First-principles data

At the DFT-HSE06 level, Sr4Cd5La in P4/mmm shows a density of states within about 0.2 eV of the Fermi level of 0.725 states/eV per atom.
According to DFT-PBEsol, WNi8 in I4/mmm has a density of states within about 0.2 eV of the Fermi level of 1.216 states/eV per atom, a shear modulus (Hill average) of 103.6 GPa, a Young's modulus (Hill average) of 272.9 GPa, an elastic constant C11 of 419.6 GPa, an elastic constant C12 of 116.5 GPa and an elastic constant C13 of 208.3 GPa.
At the DFT-r2SCAN level, USbS in P4/nmm shows a density of states within about 0.2 eV of the Fermi level of 0.582 states/eV per atom, a spin polarisation near the Fermi level of 74.71 % and a largest spin moment on one atom of 2.542 μB.
At the WC level, L12 Fe3Ge (-1% axial strain in the [001] direction) shows a density of states within about 0.2 eV of the Fermi level of 0.772 states/eV per atom, a mean Fermi velocity of 2.327 10⁵ m/s, a spin polarisation near the Fermi level of -60.81 % and a largest spin moment on one atom of 2.145 μB. Experiment gives unstrained Fe3Ge (Pm-3m) an ordered moment of 2.2 μB (for Fe, by magnetisation measurements).
According to LAK, Mo2Au in I4/mmm has a density of states within about 0.2 eV of the Fermi level of 0.645 states/eV per atom and a mean Fermi velocity of 5.802 10⁵ m/s.
At the DFT-r2SCAN level, FeCoPt in P63/mmc (under an applied pressure of 4.5 GPa) shows a density of states within about 0.2 eV of the Fermi level of 0.282 states/eV per atom, a spin polarisation near the Fermi level of -8.06 % and a largest spin moment on one atom of 3.067 μB.
According to DFT (LDA), Ta8Co in I4/mmm has a density of states within about 0.2 eV of the Fermi level of 0.899 states/eV per atom.
At the r²SCAN+rVV10 level, Co4CuIn3 in P4/mmm shows a density of states within about 0.2 eV of the Fermi level of 0.579 states/eV per atom, a spin polarisation near the Fermi level of -43.31 % and a largest spin moment on one atom of 1.753 μB.
At the r²SCAN-L level, Cr4Mo3 in C2/m shows a density of states within about 0.2 eV of the Fermi level of 0.755 states/eV per atom.
At the DFT-r2SCAN level, Hf3Co2NiSi3 in P3m1 shows a density of states within about 0.2 eV of the Fermi level of 0.254 states/eV per atom.
According to DFT-HSE06, YNiAu4 in F-43m has a density of states within about 0.2 eV of the Fermi level of 0.530 states/eV per atom.
At the MVS level, V7Ir in I4/mmm shows a density of states within about 0.2 eV of the Fermi level of 0.879 states/eV per atom.
According to r²SCAN+rVV10, Nb4V2Mo3 in P-3m1 (+2% biaxial strain in the (0001) plane, other dimensions held) has a density of states within about 0.2 eV of the Fermi level of 1.072 states/eV per atom.
At the DFT (LDA) level, VRu4Ge3 in I4/mmm shows a density of states within about 0.2 eV of the Fermi level of 0.511 states/eV per atom, a spin polarisation near the Fermi level of 68.75 %, a largest spin moment on one atom of 0.688 μB, a magnetocrystalline anisotropy (positive for an easy axis) of -0.001 meV/atom, a magnetocrystalline anisotropy per volume (positive for an easy axis) of -0.010 MJ/m³ and an orbital moment of the most magnetic element of 0.000 μB.
According to DFT-r2SCAN, LaPdAuSn2 in P4/nmm ([110] axis strained by +1.5%, remaining dimensions unchanged) has a density of states within about 0.2 eV of the Fermi level of 0.398 states/eV per atom, an energy relative to the unstrained cell of 1.880 meV/atom and a uniaxial stress, positive in tension of 1.742 GPa.
According to DFT-r2SCAN, Nb7Ge in Pm-3 has a density of states within about 0.2 eV of the Fermi level of 0.786 states/eV per atom, a shear modulus (Hill average) of 71.09 GPa, a Young's modulus (Hill average) of 188.2 GPa, an elastic constant C11 of 272.9 GPa, an elastic constant C12 of 130.3 GPa and an elastic constant C44 of 70.94 GPa.
According to DFT-PBEsol, Cd4Bi2O in I4/mmm has a density of states within about 0.2 eV of the Fermi level of 0.319 states/eV per atom.
At the DFT-PBEsol level, CaPdAlGe in R3m shows a density of states within about 0.2 eV of the Fermi level of 0.526 states/eV per atom and a mean Fermi velocity of 4.983 10⁵ m/s.
According to DFT-HSE06, CsMg2Pb2As3 in Pmmm has a density of states within about 0.2 eV of the Fermi level of 0.092 states/eV per atom.
According to rSCAN, ZnSbP in P3m1 has a density of states within about 0.2 eV of the Fermi level of 0.342 states/eV per atom and a mean Fermi velocity of 9.093 10⁵ m/s.
At the WC level, Li2NbF6 in P-31m shows a density of states within about 0.2 eV of the Fermi level of 1.528 states/eV per atom, a shear modulus (Hill average) of 34.27 GPa, a Young's modulus (Hill average) of 85.90 GPa, an elastic constant C11 of 91.99 GPa, an elastic constant C12 of 30.49 GPa and an elastic constant C13 of 44.17 GPa.
According to optB88-vdW, AlVSe4 in P2/m (lattice parameters set to AlTaSe4 values) has a density of states within about 0.2 eV of the Fermi level of 0.550 states/eV per atom, a spin polarisation near the Fermi level of 50.27 % and a largest spin moment on one atom of 0.698 μB.
At the revTPSS level, Cr2GaC MAX phase in P63/mmc shows a density of states within about 0.2 eV of the Fermi level of 0.774 states/eV per atom.
According to DFT-PBEsol, Lu2Pt2In in P4/mbm (on the lattice of Y2Pt2In) (remark: doubtful) has a density of states within about 0.2 eV of the Fermi level of 0.546 states/eV per atom.